{"formula": "BaCu3O4", "sg": "#65", "case": "-2.25% uniaxial strain along [100]", "expt.": "BaCu3O4 (Cmmm): a = 5.5, b = 10.98 Å (X-ray diffraction, on the paper's own axes)", "xc": "r2SCAN meta-GGA", "remark": "doubtful: the cells may be in different spin or electronic states, so their differences needn't come from the stated change", "unit-cell parameter b [Å]": 11.10, "c [Å]": 3.981, "mass per unit volume [g/cm^3]": 5.464, "mean NN distance [Å]": 2.022, "shortest Cu–neighbor distance in the first coordination shell [Å]": 1.903, "first-shell Cu bond distance (max.) [Å]": 1.951}
{"formula": "AuCl3 (auric chloride)", "sg": "#14", "expt.": "a = 6.57, b = 11.04, c = 6.44 Å (X-ray cell quoted from Acta Cryst. 11, on the paper's own axes)", "xc": "r2SCAN+D3(BJ)", "remark": "doubtful: two programs disagree under rev-vdW-DF2", "unit-cell parameter b [Å]": 10.95}
{"formula": "C3NH5Br", "case": "2D form", "xc": "HSE06 hybrid DFT", "unit-cell parameter b [Å]": 8.957, "separation of the outermost nuclei along the surface normal [Å]": 4.347}
{"formula": "BaIrIn2", "sg": "#63", "case": "at 3 GPa", "expt.": "BaIrIn2 (Cmcm): a = 4.433, b = 11.513, c = 8.06 Å (diffraction, on the paper's own axes)", "xc": "r2SCAN meta-GGA", "remark": "doubtful", "unit-cell parameter b [Å]": 11.15, "first-shell Ir bond distance (max.) [Å]": 3.387}
{"formula": "ordered Ba0.5Sr0.5O2", "sg": "#12", "case": "at 16 GPa", "xc": "DFT (PBEsol)", "unit-cell parameter b [Å]": 4.957, "c [Å]": 4.957, "mass per unit volume [g/cm^3]": 6.141, "mean NN distance [Å]": 1.792, "shortest Ba–neighbor distance in the first coordination shell [Å]": 2.450, "first-shell Ba bond distance (max.) [Å]": 2.585}
{"formula": "C30H32N2O2", "sg": "#2", "case": "at 1 GPa", "xc": "r2SCAN+D3(BJ)", "remark": "doubtful: two programs disagree under rVV10", "unit-cell parameter b [Å]": 7.960, "(V − V0)/V0 [%]": -6.453}
{"formula": "SbNS2F6", "sg": "#12", "case": "at 2 GPa", "expt.": "SbNS2F6 (C2/m): a = 9.74, b = 6.644, c = 5.334 Å (single crystal, 183.2 K, single-crystal X-ray diffraction, on the paper's own axes)", "xc": "HSE06+D3", "remark": "doubtful: two programs disagree under rev-vdW-DF2", "unit-cell parameter b [Å]": 6.374, "shortest N–neighbor distance in the first coordination shell [Å]": 1.471, "first-shell N bond distance (max.) [Å]": 1.471}
{"formula": "C16H30Si2", "sg": "#2", "case": "at 1 GPa", "expt.": "C16H30Si2 (P-1): a = 6.363, b = 8.963, c = 9.157 Å (single crystal, 178 K, single-crystal X-ray diffraction, on the paper's own axes)", "xc": "r2SCAN+D3(BJ)", "remark": "doubtful: two programs disagree under rVV10", "unit-cell parameter b [Å]": 8.522, "(V − V0)/V0 [%]": -8.500}
{"formula": "AgNbO3", "sg": "C2/m", "xc": "DFT (PBEsol)", "remark": "doubtful", "unit-cell parameter b [Å]": 8.378}
{"formula": "CsNbS3", "sg": "#38", "xc": "DFT (PBEsol)", "remark": "doubtful", "unit-cell parameter b [Å]": 7.683, "c [Å]": 8.361}
{"formula": "TiSeSN3Cl2", "sg": "#2", "xc": "r2SCAN+rVV10", "remark": "doubtful: two programs disagree under rev-vdW-DF2", "unit-cell parameter b [Å]": 6.957}
{"formula": "C10H6N4O4", "sg": "Fmmm", "expt.": "a = 6.117, b = 8.97, c = 17.25 Å (293 K, diffraction, on the paper's own axes)", "xc": "r2SCAN+D3(BJ)", "unit-cell parameter b [Å]": 8.937, "c [Å]": 17.12, "mass per unit volume [g/cm^3]": 1.810, "mean NN distance [Å]": 1.178, "shortest N–neighbor distance in the first coordination shell [Å]": 1.051, "first-shell N bond distance (max.) [Å]": 1.051}
{"formula": "C2H3P", "sg": "#36", "xc": "HSE06+D3", "unit-cell parameter b [Å]": 5.744, "c [Å]": 9.179, "mass per unit volume [g/cm^3]": 1.118, "mean NN distance [Å]": 1.227, "shortest P–neighbor distance in the first coordination shell [Å]": 1.538, "first-shell P bond distance (max.) [Å]": 1.538}
{"formula": "Li2Au2SeS", "sg": "#12", "xc": "HSE06 hybrid DFT", "remark": "doubtful: two programs disagree under PBEsol", "unit-cell parameter b [Å]": 4.626, "c [Å]": 11.70}
{"formula": "C5H10N10S2", "sg": "#2", "xc": "r2SCAN+D3(BJ)", "remark": "doubtful: two programs disagree under rVV10", "unit-cell parameter b [Å]": 8.291}
{"formula": "C3H6CrN2O6", "sg": "#11", "case": "at 0.5 GPa", "xc": "r2SCAN+rVV10", "unit-cell parameter b [Å]": 6.303, "c [Å]": 8.062, "mass per unit volume [g/cm^3]": 2.083, "mean NN distance [Å]": 1.194, "(V − V0)/V0 [%]": -2.877}
{"formula": "HgCl2 (corrosive sublimate)", "sg": "#62", "case": "+4.5% biaxial strain in the (100) plane", "expt.": "HgCl2 (Pnma): a = 12.776, b = 5.986, c = 4.333 Å (on the paper's own axes)", "xc": "HSE06+D3", "remark": "doubtful: two programs disagree under rev-vdW-DF2", "unit-cell parameter b [Å]": 6.453}
{"formula": "C6H18F2N2Pd", "sg": "C2/m", "xc": "r2SCAN+rVV10", "remark": "doubtful", "unit-cell parameter b [Å]": 7.318, "average distance from the F site to its 3 nearest neighbors [Å]": 1.985}
{"formula": "VF4 (vanadium(IV) fluoride)", "sg": "#14", "case": "spins ferromagnetic", "expt.": "VF4 (P21/c): density = 3.15 g/cm³ (293 K, pyknometry)", "xc": "r2SCAN+D3(BJ)", "unit-cell parameter b [Å]": 4.937, "c [Å]": 5.331, "mass per unit volume [g/cm^3]": 3.487, "mean NN distance [Å]": 1.813, "lattice angle β of the conventional cell [°]": 118.2}
{"formula": "AgHgS", "sg": "#46", "xc": "r2SCAN+D3(BJ)", "remark": "doubtful: two programs disagree under rev-vdW-DF2", "unit-cell parameter b [Å]": 8.034, "c [Å]": 9.767}
{"formula": "C20H10N2", "sg": "#2", "expt.": "a = 3.79, b = 12.861, c = 13.503 Å (100 K, X-ray diffraction, on the paper's own axes)", "xc": "r2SCAN+D3(BJ)", "unit-cell parameter b [Å]": 12.67, "c [Å]": 13.40, "mass per unit volume [g/cm^3]": 1.454, "mean NN distance [Å]": 1.171, "shortest H–neighbor distance in the first coordination shell [Å]": 1.081, "first-shell H bond distance (max.) [Å]": 1.084}
{"formula": "H2VO3", "sg": "#15", "case": "no spin", "xc": "r2SCAN+D3(BJ)", "remark": "doubtful", "unit-cell parameter b [Å]": 3.724, "mean NN distance [Å]": 1.231}
{"formula": "C26H12F2N2O4", "sg": "#14", "case": "at 2 GPa", "expt.": "C26H12F2N2O4 (P21/c): a = 16.538, b = 8.393, c = 7.205 Å (single crystal, 295 K, single-crystal X-ray diffraction, on the paper's own axes)", "xc": "HSE06+D3", "unit-cell parameter b [Å]": 8.469, "c [Å]": 6.611, "mass per unit volume [g/cm^3]": 1.786, "mean NN distance [Å]": 1.193, "shortest H–neighbor distance in the first coordination shell [Å]": 1.079, "first-shell H bond distance (max.) [Å]": 1.082}
{"formula": "C28H22O2S4", "sg": "#14", "expt.": "a = 10.771, b = 5.514, c = 20.877 Å (single crystal, 293 K, single-crystal X-ray diffraction, on the paper's own axes)", "xc": "r2SCAN+D3(BJ)", "remark": "doubtful: two programs disagree under rVV10", "unit-cell parameter b [Å]": 5.444}